Computed values

We ran SevenNet-0 (machine-learned potential) on a neutral N self-interstitial in Al₂GaInN₄ in P-42m (32-atom cell, μi = μi(pure element)) and found that its E_form is 2.64 eV. We ran PBEsol on Sn₃CGe₂ in F222 and found that its atomic volume is 23.8 Å³ per atom. When a sheet of BiSbSeTe2 is calculated with r2SCAN+rVV10, the electron affinity χ is 4.50 eV. We ran PBE on As substituting for Si in FeB-type TiSi in Pnma (1 in 16) and found that its a is 6.535 Å, its unit-cell parameter b is 3.660 Å, its unit cell dimension c is 5.012 Å, its average distance from the dopant site to its 9 nearest neighbors is 2.615 Å and its volumetric strain based on volume per atom is 0.421 %. In the lab, bulk GaAs (F-43m) shows a band gap of 1.42 eV (300 K, bulk). We ran PBEsol+D3 on gallium arsenide(110) surface (10.0-Å-thick slab) and found that its calculated bandgap is 0.70 eV. Experiment gives PtS2 (P-3m1) a volume of 18.26 Å³/atom (diffraction). When platinum disulfide in P-3m1 is calculated with rev-vdW-DF2, the atomic volume is 18.6 Å³ per atom. When GaBNAs in P-6m2 is calculated with MACE-MPA-0+D3(BJ) (machine-learned potential), the atomic volume is 14.9 Å³ per atom. We ran PBEsol on TaAlLi₄O₆(010) surface in Amm2 (5.2-Å-thick slab) and found that its surface formation energy is 0.53 J/m2. When Cu₄ScY₃ in Im-3m is calculated with PET-OMAD-S (machine-learned potential), the enthalpy of formation is -0.22 eV/atom. When the (110) surface of MnRh in Pm-3m (16.7 Å film) is calculated with LDA, the surface formation energy is 2.41 J/m2. We ran PBE on neutral antisite Hf on the Zr sublattice in ordered Hf₀.₅Zr₀.₅O₂ in P-4m2 (24-atom supercell) and found that its calculated maximum gap around the Fermi energy is 4.291 eV and its calculated energy separation between the highest filled and lowest empty states is 4.291 eV. When In₂Sc₂YN₅ in R-3m is calculated with PET-OMAD-S (machine-learned potential), the stiffness matrix element C44 is 100.4 GPa and the isotropic Poisson ratio (VRH) is 0.243. We ran SevenNet-0 (machine-learned potential) on a neutral O vacancy (site 1 of 2) in BaZrO3 in P4/mmm (under +1.5% of biaxial strain in the (001) plane, 30-atom cell, from the pure elements) and found that its E_form is 6.31 eV. We ran MACE-MPA-0 (machine-learned potential) on the (010) surface of MgZnO2 in Cmmm (3.9 Å film) and found that its surface formation energy is 2.91 J/m2. In the lab, Ge0.3Si0.7 (alloy, amorphous) shows an optical gap of 1.5 eV (film, hydrogenated (a-SiGe:H), Tauc plot). We ran PBE on an As-on-Si substitution (site 2 of 4) in ordered Ge₀.₃Si₀.₇ in Imm2 (7.14% As substitution) (remark: doubtful: the k-points may have missed a band edge, or a crossing of bands) and found that its calculated maximum gap around the Fermi energy is 0.486 eV. When Ga₃In₂As₄Sb in Cm is calculated with PBE, the atomic volume is 27.5 Å³ per atom.